When WMoPb2O8 in No. 82 is calculated with PET-OMat-S (machine-learned potential), the bulk modulus is 66 GPa. When Cl_O in normal spinel magnesium orthotitanate (12.5% Cl doping) is calculated with DFT-PBEsol, the lattice constant a is 8.617 Å, the mean distance from the doped site to its nearest neighbour is 2.420 Å and the change in volume per atom is 8.726 %. When Al6ZrHf in No. 107 is calculated with DFT-PBE, the calculated band gap is 0.0 eV. We ran DFT-PBEsol on CuAu-ordered GaInP2 in No. 115 and found that its lattice constant a is 3.987 Å and its lattice constant c is 5.689 Å. We ran DFT-PBE on Al2LaGe2 in No. 164 and found that its density of states within about 0.2 eV of the Fermi level is 0.370 states/eV per atom. We ran DFT (LDA) on Sb_Te in Cd2SeTe in No. 160 (-1.2% biaxial strain in the (0001) plane (cubic {111}), 1 in 7 substituted) and found that its calculated gap between filled and empty levels is 0.000 eV. We ran PET-OMat-S (machine-learned potential) on neutral Vac_Ga in AlGa2As3 in No. 44 (30-atom supercell, elemental reference states) and found that its formation energy is 3.3 eV. When Ga6PN5 in P31m is calculated with MACE-MPA-0 (machine-learned potential), the volume is 13 Å³/atom. When a neutral In-on-Ga antisite in InGaNAs in P3m1 (36-atom cell) is calculated with PBE+D3(BJ), the density of states within about 0.4 eV of the Fermi level is 0.302 states/eV per atom. In the lab, CdO (Fm-3m) shows a mean surface energy of 0.5 J/m² (rough surface enthalpy from heat of dissolution of powder, heat of solution calorimetry). We ran DFT-PBE on the zincblende cadmium oxide (110) surface (film thickness 10.8 Å) (remark: doubtful: it includes the strain energy of another functional's geometry) and found that its surface energy is 0.7 J/m2. We ran DFT-PBE on the TaSTe (001) surface in No. 216 (film thickness 16.0 Å) and found that its work function is 4.7 eV. When Ge_Bi in Li6SbBi in No. 166 (-0.5% biaxial strain in the (0001) plane (cubic {111}), 1 in 4 substituted) is calculated with SevenNet-0 (machine-learned potential), the substitution energy is 0.8 eV. We ran DFT (LDA) on an ultrathin sheet of Mo3TiTe8 in No. 6 (2-layer) (remark: doubtful) and found that its work function is 5.1 eV. We ran DFT (r2SCAN) on neutral Vac_Pt (site 5 of 7) in PdPt7GeSi7 in No. 6 (supercell of 32 atoms) and found that its density of states within about 0.4 eV of the Fermi level is 0.233 states/eV per atom. When Sn3TiBa4O12 in No. 229 is calculated with MACE-MPA-0 (machine-learned potential), the volume is 14 Å³/atom. When a neutral Zn vacancy in InScZnO4 in R3m (28-atom cell) is calculated with DFT (r2SCAN), the largest spin moment on one atom is 0.522 μB. When CdSnI2Br2 in C2/m is calculated with DFT (LDA) (remark: doubtful: it includes the strain energy of another functional's geometry), the energy of mixing from CdSnBr4 and CdSnI4 in the C2/m structure is 8.916 meV/atom. We ran revPBE+D3 on the AlGaP2 (11-20) surface in No. 156 (film thickness 7.8 Å) and found that its electron affinity is 3.7 eV. Measurements on InTe (P63/mmc) find a band gap of 2.1 eV (film, 1 layer, scanning tunnelling spectroscopy). We ran PBE+D3(BJ) on indium monotelluride (InTe) in No. 194 and found that its calculated smallest direct gap is 0.278 eV. When an ultrathin sheet of Hf2SeSTe2 is calculated with hybrid DFT (HSE06) (remark: doubtful: it includes the strain energy of another functional's geometry), the energy of mixing from HfSeTe and HfSTe as such sheets is -2.793 meV/atom. We ran DFT-PBEsol on Pb3CdSeSTe2 in P1 and found that its hole mass (harmonic mean over directions) is 0.238 m_e and its energy of mixing from Pb3CdSe2Te2 and Pb3CdS2Te2 in the R-3m structure is 1.827 meV/atom. We ran PBE+D3(BJ) on neutral Vac_Se (site 1 of 4) in ZrHfSe4 in No. 164 (supercell of 36 atoms) and found that its mean outward shift of the defect site's first shell of neighbours is 0.304 Å and its largest shift of a host atom is 0.328 Å. When InAlZnSe4 in No. 82 is calculated with PET-OMat-S+D3(BJ) (machine-learned potential), the elastic Debye temperature is 239.2 K. When Mg_Si (site 7 of 8) in Si4GeC in No. 6 (sublattice concentration 1/24) is calculated with DFT-PBE (remark: doubtful: it includes the strain energy of another functional's geometry), the substitution energy is -0.3 eV.